First-principles data

When NiSi2P3 (Imm2) (-1.5% uniaxial strain along [001]) is calculated with PBEsol+DMFT, the long-time d-shell moment in the paramagnet (maximum over sites) is 0.097 μ_B, the largest equal-time local magnetic moment of any d shell is 0.983 μ_B and the effective mass enhancement is 1.257.
We ran r2SCAN+D3(BJ) on BiTe (Fm-3m) (-1.5% biaxial strain parallel to (001)) and found that its V/N is 32.3 Å^3/atom. Experimentally, unstrained BiTe (Fm-3m) has a volume of 33.85 Å³/atom (diffraction).
When FeMnPtPd₂Ni₃ (Pm) is calculated with HSE06 (remark: doubtful: the cell isn't fully relaxed), the V/N is 13.9 Å^3/atom.
When RbKHgSb (P-3m1) is calculated with r2SCAN, the ΔE_f is -0.36 eV per atom.
When RuCo4Ni (Amm2) is calculated with PBEsol, the V/N is 10.9 Å^3/atom.
We ran vdW-DF3-opt2 on TiTaGe₂Si₂ (F222) and found that its N(E) within ~0.2 eV of E_F is 0.314 states/eV per atom.
We ran HSE06+D3(BJ) on Hf₅S₆Te₄ (P3m1) (+2.25% biaxial strain parallel to (0001)) and found that its computed minimum direct energy gap is 0.815 eV.
When CuZnS2O8 (C2/m) (+0.75% biaxial strain in the (001) plane) is calculated with HSE06, the V/N is 11.5 Å^3/atom.
When La₂MnIr₃As₄ (P-4m2) is calculated with SOGGA, the net magnetic moment μ is 0.34 Bohr magnetons per atom.
We ran PBEsol on Hf₃Te₂Se (R32) and found that its computed bandgap is 0.00 eV.
When Pt3Cu2 (R-3m) is calculated with PBEsol (remark: without LO-TO splitting), the highest optical phonon frequency at Γ is 246 cm⁻¹.
When LuIn₄ (P2₁/m) is calculated with r2SCAN (remark: doubtful: it includes the strain energy of another functional's geometry), the ΔE_f is -0.28 eV per atom.
We ran HSE06+D3 on Ga₃AlSe₂S₂ (P3m1) (uniaxial strain ∥ [1-100]: +2.4%) and found that its length of lattice vector a is 3.727 Å, its lattice constant c is 16.14 Å, its density ρ is 3.976 g/cc, its mean distance to the closest neighbouring atom is 2.392 Å, its minimum distance from Al to its nearest neighbors is 2.335 Å and its maximum distance from Al to its first-shell neighbors is 2.497 Å.
We ran HSE03 on CuAl2S3I (Cm) (+4.5% uniaxial strain along [100]) and found that its computed minimum direct energy gap is 2.554 eV.
When CrAs2 (Pnn2) (at 7.5 GPa) is calculated with r2SCAN, the max. atomic spin moment m_s is 2.631 μ_B.
When In₂Al₃P₂Sb₃ (R3m) is calculated with PBEsol, the V/N is 27.6 Å^3/atom.